First-principles data

We ran r2SCAN+U on H2O6P2RbV [Cmc21] and found that its B0 is 51 GPa.

When In8LiPd6 [R-3] is calculated with r2SCAN, the B0 is 98 GPa.

We ran r2SCAN+rVV10 on AgAs3Sn2 [Cc] and found that its B0 is 59 GPa.

We ran r2SCAN+rVV10 on ordered GaSb0.25As0.75 [P-43m] and found that its B0 is 69 GPa.

When antiperovskite BPbSc3 is calculated with r2SCAN+rVV10, the B0 is 86 GPa.

We ran r2SCAN on AuGe [P63/mmc] and found that its B0 is 100 GPa.

When NiOsTa [P63/mmc] is calculated with r2SCAN, the B0 is 301 GPa.

When OSc2Se2 [C2/m] is calculated with r2SCAN, the B0 is 67 GPa.

We ran r2SCAN+rVV10 on antimony(III) selenide [P21/c] and found that its B0 is 20 GPa. Measurements on Sb2Se3 (Pnma) find a bulk modulus of 30 GPa (powder, pressure-volume equation of state).

We ran r2SCAN on Sc10As3Te3 [P-62m] and found that its B0 is 85 GPa.

When CuMnO4V [Cmcm] is calculated with r2SCAN+U, the B0 is 121 GPa.

We ran r2SCAN on I4Sr [P-1] and found that its B0 is 11 GPa.

We ran PBEsol on Al2CoFe [P4/mmm] and found that its B0 is 192 GPa.

We ran r2SCAN on Zr2CoAl8 [P4/mmm] and found that its B0 is 117 GPa.

We ran r2SCAN on O9Pb3Ti2Zr [Pmm2] and found that its B0 is 91 GPa.

When palladium is calculated with r2SCAN, the B0 is 184 GPa. Measurements on it find a bulk modulus of 176 GPa (polycrystal).

When In4IrLi3 [I4/mmm] is calculated with r2SCAN+rVV10, the B0 is 71 GPa.

We ran r2SCAN on Zr2TaGe2 [P4/mbm] and found that its B0 is 156 GPa.

When Ni2ScSi3 [I4/mmm] is calculated with PBEsol, the B0 is 151 GPa.

We ran r2SCAN on Cu3O5Sr2 [Cmmm] and found that its B0 is 116 GPa.

When Li2Cu3 [P-1] is calculated with PBEsol, the B0 is 75 GPa.

When Sc5SiTe5 [C2/m] is calculated with r2SCAN+rVV10, the B0 is 60 GPa.

We ran r2SCAN on Pr8Ru3Ir2 [C2/m] and found that its B0 is 60 GPa.

When CuSSc2 [Cmcm] is calculated with r2SCAN, the B0 is 99 GPa.

When CuInS5Zn3 [P1] is calculated with r2SCAN+rVV10, the B0 is 79 GPa.

When O6RbScSe2 [P63mc] is calculated with r2SCAN, the B0 is 39 GPa.

When Ho3In4Rh2 [P-6] is calculated with r2SCAN+rVV10, the B0 is 94 GPa.

We ran r2SCAN+U+rVV10 on Lu3CuO6 [P-1] and found that its B0 is 171 GPa.

We ran r2SCAN+rVV10 on ISb2Te [R-3m] and found that its B0 is 23 GPa.

We ran r2SCAN on B2CoMn [Pmc21] and found that its B0 is 257 GPa.

When α-Ga2O3 [R-3c] is calculated with r2SCAN+U, the B0 is 235 GPa. In experiments on Ga2O3 (R-3c), the bulk modulus is 220 GPa (powder, synchrotron X-ray diffraction in a diamond-anvil cell).

When Sc2Mg2Ti [I4/mmm] is calculated with r2SCAN, the B0 is 53 GPa.